First-principles data

## HgZn6Se7 (No. 160)
HSE06 results
compression modulus: 60 GPa

## Lu4NO3 (No. 221), with the lattice vectors of Sc4NO3
HSE06 results
compression modulus: 350 GPa

## CrFe2AuN (No. 123)
PET-OMat-S (machine-learned potential) results
compression modulus: 78 GPa

## Sc3Cu2Cd (No. 123)
PBEsol results
compression modulus: 88 GPa

## ordered Hf3Ga0.5Al0.5 (No. 187)
MACE-MPA-0 (machine-learned potential) results
compression modulus: 113 GPa

## TaCo3Si5 (No. 119)
r2SCAN results
compression modulus: 197 GPa

## Cu2HgGeSe2Te2 (No. 38)
PET-MAD-S 1.6 (machine-learned potential) results
compression modulus: 54 GPa

## Cd5SSeTe3 (No. 8)
Stillinger-Weber (force field) results
compression modulus: 48 GPa

## Lu3Rh2Pt (No. 123)
PET-OMAD-S (machine-learned potential) results
compression modulus: 127 GPa

## CdGeSe (No. 156)
rev-vdW-DF2 results
compression modulus: 36 GPa

## MoPd8 (No. 139)
MACE-MPA-0 (machine-learned potential) results
compression modulus: 173 GPa

## Cs2USe4 (No. 139)
HSE06 results
compression modulus: 23 GPa

## Zn2Cd2S2TeSe (No. 123)
PET-MAD-S 1.6 (machine-learned potential) results
compression modulus: 73 GPa

## AgGaS2 (R-3m)
r2SCAN results
compression modulus: 73 GPa
experiment: AgGaS2 (I-42d): bulk modulus = 72.2 GPa (average of published measurements)

## AlMoN2 (No. 51)
MACE-MPA-0 (machine-learned potential) results
compression modulus: 312 GPa

## AgCd2AlTe4 (No. 121)
PET-MAD-S 1.6+D3(BJ) (machine-learned potential) results
compression modulus: 44 GPa